| formula | space group | case | functional | remark | result | measured |
|---|---|---|---|---|---|---|
| Ga16Sn7OsO32(001) slab | Cm | - | r2SCAN meta-GGA | - | specific surface energy 0.8 J/m2 | - |
| tristrontium aluminate (Sr3Al2O6) | I4/mmm | - | r²SCAN+rVV10 | - | volume per atom 13 Å³ per atom | - |
| Ca7SnGe16O40 | Cm | - | r²SCANh | - | volume per atom 11 Å³ per atom | - |
| MgBe7Sn8Sb16 | I-4 | - | HSEsol | - | density 5.54 g/cm3; E_hull (compound itself excluded from the hull) 15 meV atom⁻¹ | - |
| stannite CuZn2InS4 | - | - | DD-r²SCANH with spin-orbit coupling | - | bandgap difference (lowest direct − fundamental, DD-r2SCANH) 0.00 eV | - |
| Li2BaTe2 | I4/mmm | - | r2SCAN meta-GGA | - | density 4.70 g/cm3; E_hull (compound itself excluded from the hull) 39 meV atom⁻¹; atomization energy per atom 3.47 eV atom⁻¹ | - |
| YAuTe2 | P3m1 | - | r²SCAN+rVV10 | - | density 7.40 g/cm3; E_hull (compound itself excluded from the hull) 120 meV atom⁻¹; atomization energy per atom 4.24 eV atom⁻¹ | - |
| C2H4O2SeS(001) slab | Pc | - | r²SCAN+rVV10 | - | specific surface energy 0.2 J/m2 | - |
| CoGa2Al6 | P-62m | sulfur in an interstitial position (S(i)) | r2SCAN meta-GGA | - | binding energy of an extra sulfur atom to the host lattice 0.34 eV; partial atomic volume of a single added S atom 26.1 Å3; S-induced change in net cell magnetic moment (one atom added) 0.00 Bohr magnetons | - |
| Sc2Pd2In(101) slab | P42/mnm | - | r2SCAN meta-GGA | - | work function 3.9 eV | - |
| Y16Hf15ZrO56 | R-3m | - | r2SCAN meta-GGA | - | volume per atom 13 Å³ per atom | - |
| Ni3Ga | Pm-3m | - | r2SCAN meta-GGA | - | K0 203 GPa | - |
| Cs8Cu16V7MoSe32 | P1 | - | r²SCAN+rVV10 | the magnetic order is undecided | magnetic moment 0.0 μ_B/atom | - |
| cubic BiMn7O12 | - | - | r2SCAN meta-GGA | - | density 6.33 g/cm3; E_hull (compound itself excluded from the hull) 32 meV atom⁻¹; atomization energy per atom 4.91 eV atom⁻¹; electronic DOS g(EF) 0.16 per eV per atom | - |
| SrPdAl6(001) slab | P4/mmm | - | r2SCAN meta-GGA | - | specific surface energy 1.2 J/m2 | - |
| Hf7TiSn8O32(211) slab | Fmmm | - | r2SCAN meta-GGA | - | specific surface energy 1.6 J/m2 | - |
| Cs2PbTe2 | Ibam | - | r2SCAN meta-GGA | - | formation energy from the elements -1.0 eV atom⁻¹ | - |
| Li4CaP2 | R-3m | (10-11) surface | r2SCAN meta-GGA | - | specific surface energy 0.7 J/m2 | - |
| La4Zn2O | I4/mmm | - | r2SCAN meta-GGA | - | magnetic moment 0.0 μ_B/atom | - |
| HfZr2N | Cmc21 | - | r²SCAN+rVV10 | - | density 8.77 g/cm3; E_hull (compound itself excluded from the hull) 17 meV atom⁻¹; atomization energy per atom 6.93 eV atom⁻¹; electronic DOS g(EF) 0.61 per eV per atom | - |
| Sc2TiAs2 | P4/nmm | no spin | r2SCAN meta-GGA | - | formation energy from the elements -1.3 eV atom⁻¹ | - |
| TbIrSn | P-62m | - | r2SCAN meta-GGA | - | volume per atom 21 Å³ per atom | - |
| antifluorite dilithium selenide | Fm-3m | - | r²SCAN+rVV10 | - | volume per atom 18 Å³ per atom | volume 18.05 Å³/atom (diffraction) |
| SrV4O10 | P-1 | - | r²SCAN+rVV10 | - | shear modulus 48 GPa; Young's modulus of elasticity 124 GPa | - |
| Tm3CrO6 | R-3 | - | r²SCAN+U | 4f levels left out | calculated smallest direct band-gap energy Eg,dir 3.37 eV; calculated energy gap including spin-orbit interaction 3.33 eV | - |
| Ho3P2Se | P-3m1 | - | r2SCAN meta-GGA | - | shear modulus 63 GPa; Young's modulus of elasticity 154 GPa | - |
| Sc3SnO | Cmcm | - | r²SCAN+rVV10 | - | shear modulus 72 GPa; Young's modulus of elasticity 175 GPa | - |
| LaIr3Ge2(11-21) slab | P6/mmm | - | r²SCAN+rVV10 | - | specific surface energy 1.7 J/m2 | - |
| CuV5O12 | C2/m | - | HSE06 hybrid DFT | - | calculated bandgap 1.1 eV | - |
| NdScSb | I4/mmm | - | r²SCAN+rVV10 | - | formation energy from the elements -1.0 eV atom⁻¹ | - |
| ScHf3N4 | P63/mmc | non-spin-polarized | r2SCAN meta-GGA | - | volume per atom 12 Å³ per atom | - |
| Ba5Ge2N6 | C2/c | technetium dopant on a germanium site (TcGe) | r²SCAN, against HSE06's band edges | - | donor ionization energy ΔED from the conduction band edge 0.11 eV; ionization energy of the deepest defect level, measured from the nearer band edge 0.95 eV | - |